Calculations on MgGeIn₂O₅ (P3m1) with rev-vdW-DF2 yield a ΔHf of -1.7 eV atom⁻¹.
Calculations on CuAl₃As₂Se₂ (P-4m2) with SCAN+rVV10 yield a ΔHf of -0.6 eV atom⁻¹.
Calculations on Mo₂Ru₇Co₃ (Pm) with DFT-HSE06 (remark: doubtful: it includes the strain energy of another functional's geometry) yield a ΔHf of 0.1 eV atom⁻¹.
With r2SCAN+D3(BJ), we obtain for C₈H₁₈P₂O₄ (C2/m) a ΔHf of -0.4 eV atom⁻¹.
With MS2, we obtain for YZrPt₂ (P4/mmm) (remark: doubtful: it includes the strain energy of another functional's geometry) a ΔHf of -1.0 eV atom⁻¹.
With DFT-r2SCAN, we obtain for CrCdO₆I (P-31c) (spins ferromagnetic) (remark: doubtful) a ΔHf of -1.3 eV atom⁻¹.
Calculations on MgHg4Zn3S8 (P3m1) with GAM (remark: doubtful: it includes the strain energy of another functional's geometry) yield a ΔHf of -0.3 eV atom⁻¹.
Calculations on Ag2BaNb2O7 (I4/mmm) with DFT-r2SCAN yield a ΔHf of -2.4 eV atom⁻¹.
With r2SCAN+D3(BJ), we obtain for ScICl (P1) (P1 order) (remark: doubtful: it includes the strain energy of another functional's geometry) a ΔHf of -1.9 eV atom⁻¹.
Calculations on Ir₅Ni (P4/mmm) with RPA@r2SCAN yield a ΔHf of 0.0 eV atom⁻¹.
With DFT-HSE06, we obtain for Rh₅Co₇ (P3m1) (remark: doubtful: it includes the strain energy of another functional's geometry) a ΔHf of -0.1 eV atom⁻¹.
With r2SCAN+D3(BJ), we obtain for ScSbSeTe₂ (R-3m) a ΔHf of -0.9 eV atom⁻¹.
Calculations on LaPdAl (P-6m2) with RPA@r2SCAN yield a ΔHf of -0.7 eV atom⁻¹.
Calculations on Ag₂Co₂TiSe₆ (P-31m) with rMS-RPBEl (remark: doubtful: it includes the strain energy of another functional's geometry) yield a ΔHf of -0.3 eV atom⁻¹.
Calculations on La3Pb7 (Cmmm) with PET-OMat-S (machine-learned potential) yield a ΔHf of -0.5 eV atom⁻¹.
Calculations on TiCoGa₂ (Cmcm) with vdW-DF2 yield a ΔHf of -0.2 eV atom⁻¹.
Calculations on Zr₂Ni₇ (C2/m) with OFR2 (remark: doubtful: it includes the strain energy of another functional's geometry) yield a ΔHf of -0.4 eV atom⁻¹. As measured, Zr2Ni7 (C2/m) has a formation enthalpy of -365.4 kJ/mol (298 K, direct synthesis calorimetry).
Calculations on KVTe₂O₈ (C2/m) with SCAN (remark: doubtful: it includes the strain energy of another functional's geometry) yield a ΔHf of -1.4 eV atom⁻¹.
With GAM, we obtain for NbCo₃Ni₂ (P4/mmm) (remark: doubtful: it includes the strain energy of another functional's geometry) a ΔHf of 0.1 eV atom⁻¹.
With DFT-PBEsol, we obtain for Ga₂AlSb₃ (Cm) a ΔHf of -0.1 eV atom⁻¹.
Calculations on HfFePd6 (P4/mmm) with DFT-PBEsol (remark: not the ground state) yield a ΔHf of -0.5 eV atom⁻¹.
With MS-PBEl, we obtain for NbNi2 (I4/mmm) a ΔHf of -0.2 eV atom⁻¹.
Calculations on MnPd4 (P-1) with PET-OMat-S (machine-learned potential) yield a ΔHf of -0.2 eV atom⁻¹.
Calculations on HfZrNbN₃ (P3m1) with RPA@r2SCAN yield a ΔHf of -1.6 eV atom⁻¹.
Calculations on Ir3PtAl4 (R-3m) with PET-OMat-S (machine-learned potential) yield a ΔHf of -0.9 eV atom⁻¹.
Calculations on LaPt₂Ga₂ (P4/nmm) with DFT-r2SCAN yield a ΔHf of -1.1 eV atom⁻¹.
With PET-MAD-S 1.6 (machine-learned potential), we obtain for TaNb2Si6 (P1) a ΔHf of -0.5 eV atom⁻¹.
With DFT-r2SCAN, we obtain for KAt (P63/mmc) a ΔHf of -1.7 eV atom⁻¹.
Calculations on RbZnP (P-6m2) with r2SCAN+D3(BJ)+SOC yield a ΔHf of -0.6 eV atom⁻¹.
Calculations on W₄SiC (P4/mcc) with DFT-PBEsol yield a ΔHf of 0.1 eV atom⁻¹.
Calculations on Co₄PtNiAl₂ (Cmmm) with DFT (LDA) (remark: doubtful: it includes the strain energy of another functional's geometry) yield a ΔHf of -0.3 eV atom⁻¹.
With DFT-r2SCAN, we obtain for Hf2Al2C (R-3m) a ΔHf of -0.5 eV atom⁻¹.